Computed values

compound & symmetry & system & theory & remark & result & measured \\
\hline
BiSI & P3m1 & - & QSGW & - & computed E$_{g}$^dir 3.227 eV & BiSI (Pnma): smallest direct gap 1.63 eV (room-temperature photoluminescence peak) \\
ZnGa2S2Te2 & C2 & - & AK13 & doubtful & hole effective mass (harmonic mean over directions) 0.407 m_0 & - \\
Hf$_{2}$GeN & P6$_{3}$/mmc & - & TM & - & density of states N(E) averaged over approximately E$_{F}$ ± 0.2 eV 0.344 states/eV per atom & - \\
Sr-Mg-Cu compound Sr$_{2}$MgCu & P4mm & with the lattice vectors of Sr$_{2}$MgAg & PBEsol & - & phonon-limited in-plane resistivity ρ$_{ab}$ at 300 K 26.11 μΩ-cm; e-ph resistivity at 300 K (I ∥ c) 24.17 μΩ-cm; electron-phonon mass enhancement parameter λ 0.322; conduction-electron mean free path at 300 K 8.870 nm & - \\
Ta3Ru & Fm-3m & - & SCAN+rVV10 & - & computed E$_{g}$ 0.00 eV & - \\
NaScSSe & P3m1 & - & r2SCAN & without LO-TO splitting & highest-frequency Γ mode without LO–TO splitting 328 cm-1 & - \\
Ca4ZnO5 & I4 & +3.6% shear strain between [001] and [110] & r2SCAN & - & elastic strain energy 3.882 meV/atom; τ$_{shear}$ 2.653 GPa & - \\
La$_{2}$SiO$_{5}$ & I4$_{1}$/amd & - & r2SCAN & - & formation enthalpy -3.31 eV per atom & - \\
Sc6Bi2SbS3 & C2/m & +1.6% uniaxial strain along [010] & r²SCAN+D3(BJ)-ATM+SOC & - & average volume per atom 21.5 A^3/atom & - \\
TiNb2 & I4/mmm & - & N12 & - & computed E$_{g}$ 0.00 eV & - \\
Sc$_{4}$Se$_{3}$S & Pm$\bar{3}$m & - & PBEsol & - & G$_{Hill}$ 46.14 GPa; VRH Young's modulus 119.1 GPa; stiffness matrix element C11 221.3 GPa; stiffness matrix element C12 31.86 GPa; stiffness matrix element C44 27.22 GPa; Poisson's ratio (Hill) 0.291 & - \\
rubidium yttrium sulfide RbYS$_{2}$ & R$\bar{3}$m & - & r2SCAN & - & computed E$_{g}$ 2.73 eV & RbYS2 (R-3m): band gap 4.04 eV (doped, band edge in photoluminescence excitation) \\
CaCu$_{2}$SiP & I4mm & - & PBEsol & - & formation enthalpy -0.59 eV per atom & - \\
Mo$_{3}$AsP$_{2}$ & P$\bar{6}$m2 & - & HSE06 & - & stiffness matrix element C33 515.7 GPa; stiffness matrix element C44 186.3 GPa; Poisson's ratio (Hill) 0.242; speed of sound (longitudinal, polycrystalline) 7.351 km/s; polycrystalline shear wave velocity 4.290 km/s; Debye temperature from elastic constants 579.5 K & - \\
GeSn$_{4}$C & Cm & - & HSE06 & without LO-TO splitting & highest-frequency Γ mode without LO–TO splitting 615 cm-1 & - \\
GeSb$_{2}$Te$_{4}$ & R3m & -2% isotropic strain within the (0001) plane & r²SCAN+rVV10 & - & strain along the (0001) plane normal 1.590 % & - \\